crystal; space group; case; theory; remark; result; lab value
MgZn5STe5; P3m1; -; HSEsol; -; theoretical energy gap 1.44 eV; -
Sr4Mn6MoO16; I-43m; -; PBE+U; -; unit cell dimension a 9.866 angstrom; -
Pt5Ni3; Cmm2; +2% biaxial strain in the (100) plane; MACE-MPA-0 (machine-learned potential); -; "strain energy 12.11 meV/atom; mean in-plane normal stress in the tension-positive convention 6.792 GPa"; -
Mg3SeTe2; I-4m2; -; SevenNet-0 (machine-learned potential); -; "elastic stiffness constant C44 17.82 GPa; isotropic Poisson ratio (VRH) 0.338; longitudinal wave velocity of the polycrystalline aggregate 4.008 km/s; aggregate shear-wave velocity V_S 1.985 km/s; Debye temperature derived from elastic moduli 209.5 K"; -
gamma-Li3BN2; -; -; GGA-PBEsol; -; "unit cell dimension a 6.568 angstrom; unit-cell parameter c 10.19 angstrom; density 1.802 g/cm³; average nearest-neighbour interatomic distance 1.690 angstrom"; "a = 6.6, c = 10.35 Å (powder XRD); Li3BN2 (α, tetragonal, P42212): density = 1.747 g/cm³ (calculated from X-ray cell)"
ordered Sn0.375Si0.625; P3m1; -; GFN1-xTB (tight binding); -; volume per atom 25.2 Å³/atom; -
α′-Ag3In; Pm-3m; -; r²SCAN; doubtful; near-Fermi-level density of states (DOS, window half-width ≈ 0.2 eV) 0.290 states/eV per atom; -
SnGeO4; Cmmm; -; PET-MAD-S 1.6+D3(BJ) (machine-learned potential); -; lowest q = 0 optical phonon frequency ν_opt (minus sign if imaginary) 132.3 cm^-1; -
HfV4C3; P63/mmc; at 2.5 GPa; r²SCAN; -; "unit cell dimension a 2.932 angstrom; unit-cell parameter c 23.76 angstrom; density 7.854 g/cm³; average nearest-neighbour interatomic distance 2.146 angstrom; d_min(C–first shell) 1.996 angstrom; maximum first-shell C–neighbour separation r_max 2.088 angstrom"; -
Ru7Rh3; P-6m2; -; GGA-PBEsol; -; "unit cell dimension a 2.693 angstrom; unit-cell parameter c 21.31 angstrom; density 12.61 g/cm³; average nearest-neighbour interatomic distance 2.628 angstrom; d_min(Ru–first shell) 2.609 angstrom; maximum first-shell Ru–neighbour separation r_max 2.693 angstrom"; -
Pb3Zr2Te7; I4/mmm; -; GGA-PBEsol; -; volume per atom 32.8 Å³/atom; -
NaCl; -; +3% uniaxial strain along [111], other dimensions held; PBE+D3; -; theoretical energy gap 4.91 eV; unstrained NaCl (rock-salt, Fm-3m): band gap = 8.5 eV (approximate)
KTaO3; Amm2; -; GW (G0W0 from LDA); -; theoretical energy gap 3.61 eV; KTaO3 (perovskite, Pm-3m): band gap = 3.6 eV
SrMnV3O10; P-1; -; PBE+U; -; magnetization M 0.27 μB/atom; -
nisbite (NiSb2); -; +2.4% biaxial strain in the (001) plane, other dimensions held; GGA-PBE; doubtful; strain energy 15.28 meV/atom; -
In3Ga3S2Se4; Cm; -3% uniaxial strain along [100]; HSE06@PBE; -; theoretical energy gap 1.21 eV; -
In2AlN2As; Imm2; -; LDA; -; theoretical energy gap 0.00 eV; -
rhombohedral BaTiO3; R3m; +1.5% biaxial strain in the (0001) plane; GGA-PBEsol; -; "strain energy 5.211 meV/atom; mean in-plane normal stress in the tension-positive convention 4.508 GPa"; -
CsCl-type MgLa; -; -; r2SCAN+D3(BJ)-ATM; -; "near-Fermi-level density of states (DOS, window half-width ≈ 0.2 eV) 1.002 states/eV per atom; average Fermi velocity 3.665 10⁵ m/s"; -
ordered Hf0.25Zr0.75Se2; Pmmm; -; GGA-PBE; -; formation energy per atom -1.01 eV/atom; -
ordered Ge0.25Si0.75; P3m1; at 2 GPa; GGA-PBEsol; -; "unit cell dimension a 3.843 angstrom; unit-cell parameter c 6.349 angstrom; density 3.208 g/cm³; average nearest-neighbour interatomic distance 2.354 angstrom; d_min(Si–first shell) 2.348 angstrom; maximum first-shell Si–neighbour separation r_max 2.399 angstrom"; -
InGaSe3; R32; -; GGA-PBEsol; -; volume per atom 23.4 Å³/atom; -
La2AgZnSb4; P-4m2; -; PET-OMAD-S (machine-learned potential); -; volume per atom 25.2 Å³/atom; -
TiAl3-type VPd3; -; -2.4% biaxial strain in the (001) plane; GGA-PBE; -; magnetization M 0.11 μB/atom; -